{"compound": "lutetium silver selenide (LuAgSe2)", "space_group": "P212121", "system": "+1.2% uniaxial strain along [100]", "method": "r²SCAN", "volume [Å³/atom]": 24.1}
{"compound": "scandium indium nitride (ScInN2)", "space_group": "P4/mmm", "method": "PBEsol", "hole mass (harmonic mean over directions) [m_e]": 0.508, "shear modulus (Hill average) [GPa]": 121.1, "Young's modulus (Hill average) [GPa]": 300.8, "elastic constant C11 [GPa]": 383.2, "elastic constant C12 [GPa]": 82.30}
{"compound": "ScNbO4", "space_group": "P-4m2", "system": "at 4 GPa", "method": "MACE-MPA-0 (machine-learned potential)", "volume [Å³/atom]": 10.6}
{"compound": "tantalum vanadium oxide (TaVO5)", "space_group": "Pm", "method": "PET-OMAD-S (machine-learned potential)", "volume [Å³/atom]": 12.4, "expt.": "TaVO5 (Pnma): volume 16.19 Å³/atom (diffraction)"}
{"compound": "AlB2-type HfB2", "space_group": "P6/mmm", "system": "-0.8% uniaxial strain along [0001]", "method": "r²SCAN", "density of states within about 0.2 eV of the Fermi level [states/eV per atom]": 0.097, "energy relative to the unstrained cell [meV/atom]": 0.847, "uniaxial stress, positive in tension [GPa]": -3.305}
{"compound": "zinc-blende boron monophosphide", "space_group": "F-43m", "method": "r²SCAN", "shear modulus (Hill average) [GPa]": 175.4, "Young's modulus (Hill average) [GPa]": 391.6, "elastic constant C11 [GPa]": 363.6, "elastic constant C12 [GPa]": 73.55, "elastic constant C44 [GPa]": 199.2, "expt.": "shear modulus 136 GPa, Young's modulus 362 GPa (polycrystal, nanoindentation), C11 354 GPa (single crystal, picosecond interferometry at room temperature), C12 83 GPa (single crystal, picosecond interferometry at room temperature), C44 160 GPa (zincblende, 298 K, Brillouin scattering)"}
{"compound": "zirconium molybdenum selenide (ZrMoSe4)", "space_group": "P-6m2", "system": "on the lattice of ZrMoS4", "method": "rev-vdW-DF2", "density of states within about 0.2 eV of the Fermi level [states/eV per atom]": 0.258, "Drude plasma energy (mean over directions) [eV]": 1.705, "Drude plasma energy (in the basal plane) [eV]": 2.059, "Drude plasma energy (along c) [eV]": 0.494, "resistivity times mean free path, ρλ (mean over directions) [10⁻¹⁶ Ω m²]": 45.58, "resistivity times mean free path, ρλ (in the basal plane) [10⁻¹⁶ Ω m²]": 31.77}
{"compound": "GeSi2N4", "space_group": "Pm", "system": "-3% uniaxial strain along [001]", "method": "HSE06@PBE", "calculated band gap [eV]": 5.00}
{"compound": "Nb2O5 (diniobium pentoxide)", "space_group": "Pmmn", "method": "PBE", "formation energy [eV/atom]": -2.70, "expt.": "Nb2O5 (high-temperature form, P2/m): formation enthalpy -454 kcal/mol (298 K)"}
{"compound": "Si5C3", "space_group": "Cm", "system": "+1.5% shear strain between [001] and [010]", "method": "SCAN", "density of states within about 0.2 eV of the Fermi level [states/eV per atom]": 0.100}
{"compound": "WO2", "space_group": "P63/mmc", "method": "HSE06@PBE", "calculated smallest direct gap [eV]": 2.268}
{"compound": "SnSi5Ge6", "space_group": "Pmm2", "system": "+1.5% uniaxial strain along [010]", "method": "LDA", "volume [Å³/atom]": 21.7}